DFT results

- UHf2N4 in Cmcm: DFT (r2SCAN) shear modulus 140 GPa, Young's modulus 350 GPa
- Zn2Si2SbAs3 in C2: r²SCAN+rVV10 volume 22.6 Å³/atom
- half-Heusler LiMgAs: hybrid DFT (HSE06) computed band gap 2.12 eV
- Hf15VO32 in Cm: hybrid DFT (HSE06) computed band gap 3.55 eV
- ZrTi2Al in Amm2: DFT (r2SCAN) bulk modulus 102 GPa
- delta-NiIn: DFT (r2SCAN) bulk modulus 137 GPa
- KCu4(PO4)3 in P-1: DFT (r2SCAN) net moment 0.00 μB/atom
- K2BaMnV2O8 in P-3m1: r²SCAN+U volume 14.8 Å³/atom; vs experiment: volume 15.02 Å³/atom (293 K, diffraction)
- CsBiCl4 in Cmc21: hybrid DFT (HSE06) computed band gap 2.70 eV
- CsBiO2 in C2/c: DFT (r2SCAN) computed band gap 2.74 eV
- CuAsO4 in C2/c: DFT (r2SCAN) bulk modulus 34 GPa
- PbSb2O6-type SrSb2O6(10-11) surface: DFT (r2SCAN) surface energy 0.99 J/m2
- HfTa3N6(111) surface in Ia-3: DFT (r2SCAN) surface energy 1.37 J/m2
- TiMoRe2 in Fm-3m: DFT (r2SCAN) net moment 0.00 μB/atom
- La3HgBr3 in Pm-3m: r²SCAN+rVV10 computed band gap 0.00 eV
- SmMn2Ge2 in I4/mmm: DFT (r2SCAN) volume 18.6 Å³/atom